Simulation summary

Calculations on Sr3Hf2O7 (No. 68) with r²SCAN+D3(BJ) yield a formation energy of -3.6 eV per atom. With vdW-DF2, we obtain for Li4Y3LuPt4Ge4 (No. 215) (remark: doubtful: it includes the strain energy of another functional's geometry) an energy of mixing from LiLuPtGe and LiYPtGe in the F-43m structure of 0.010 meV/atom. Calculations on the (001) surface of CoNi2Al2 (I4/mmm) (7.2 Å film) with EAM (force field) yield a surface energy of 2.0 J/m². Calculations on IrSn4 (No. 125) with SCAN+rVV10 yield a computed band gap of 0.0 eV. As measured, IrSn4 (I41/acd) has a band gap of 0 eV (a metal, no gap). Calculations on the (10-10) facet of Cs2PbCl6 (No. 164) (18.9 Å film) with DFT-PBEsol yield an ionization energy of 6.4 eV. Calculations on the (110) surface of PdCu4Zn5 (P4/mmm) (8.3 Å film) with DFT (r2SCAN) yield a mean distance to the nearest neighbour of 2.536 Å and a shortest distance between two atoms of 2.495 Å. Calculations on PtNi2Ag3O6 (No. 12) with DFT-PBEsol yield a volume of 12 Å³ per atom. With DFT-PBEsol, we obtain for a neutral Co vacancy defect in LaCoAs2 (No. 129) (32-atom cell) a density of states within about 0.4 eV of the Fermi level of 0.653 states/eV per atom, a spin polarisation near the Fermi level of 6.24 %, a net spin moment of the cell of 2.397 μB and a largest spin moment on one atom of 0.566 μB. Calculations on a neutral Pd vacancy defect (8-fold site) in Sr2Pd3InSn4 (No. 115) (30-atom cell, from the pure elements) with DFT-PBEsol yield a formation energy of 1.3 eV. Calculations on Mo substituting for W (5-fold site) in Ag2W2O7 (P-1) (1 in 8) with GW (G0W0@PBEsol) yield a computed widest gap near the Fermi level of 2.554 eV and a computed gap between filled and empty levels of 2.554 eV. With HSE06+D3(BJ), we obtain for MoW3ReS9Te (No. 8) a formation energy of -0.8 eV per atom. Calculations on Y2Ge2Bi (No. 127) with DFT-PBEsol yield a density of states within about 0.4 eV of the Fermi level of 0.567 states/eV per atom.